NiVAs2 [Pmn21], +1.6% uniaxial strain along [100] / DFT-PBE / computed bandgap 0.00 eV
Pt2Si [P-62m], -3% uniaxial strain along [1-100] / DFT-PBEsol / strain averaged over the two transverse directions 1.568 %
CdO4SnZn [Imma, No. 74] / DFT-PBE (remark: doubtful: the gap is so narrow that the bands may be inverted) / effective mass of electrons 0.16 m_e
Ba4Hf3O10S2Zr [P4mm, No. 99] / DFT-PBE / a-axis lattice constant 5.959 Å / c-axis length 9.348 Å / calculated density 7.004 g/cm³ / mean nearest-neighbor separation 2.315 Å / smallest first-neighbour distance of barium 2.942 Å / distance from barium to the furthest atom in its first coordination sphere 2.990 Å
Rb2PbO3 [Cmcm] / AM05 / effective mass of electrons 0.44 m_e
I2Li4PbSe2 [P4/mmm, No. 123], +3.6% axial strain in the [100] direction / DFT-PBE (remark: doubtful) / orientationally averaged electronic relative permittivity εr,∞ 5.637 / zero-frequency electronic refractive index (directional average) 2.374
AlO4ScZn [R3m, No. 160], biaxially strained by -3.6% in the (0001) plane / DFT-r2SCAN (remark: doubtful) / harmonic mean of the directional hole effective masses 1.838 m_e
half-Heusler zirconium nickel tin [F-43m, No. 216], (001) biaxial strain, ε∥ = +2%, ε⊥ = 0 / DFT-PBEsol / computed direct band gap 0.820 eV [measured: unstrained ZrNiSn (half-Heusler, F-43m): smallest direct gap 1.0 eV (single crystal, optical reflectivity with Kramers-Kronig analysis)]